{"formula": "CaCu3Zn3N", "sg": "No. 139", "xc": "r²SCAN", "mean atomic volume [Å3/atom]": 14}
{"formula": "K6MgTa2(PO4)6", "sg": "No. 148", "xc": "r2SCAN+rVV10", "mean atomic volume [Å3/atom]": 15}
{"formula": "Na2Pt3P", "sg": "No. 212", "xc": "r²SCAN", "mean atomic volume [Å3/atom]": 16}
{"formula": "ZnV2O6", "sg": "No. 136", "xc": "r2SCAN+rVV10", "mean atomic volume [Å3/atom]": 10, "lab value": "ZnV2O6 (C2): volume = 11.07 Å³/atom (diffraction)"}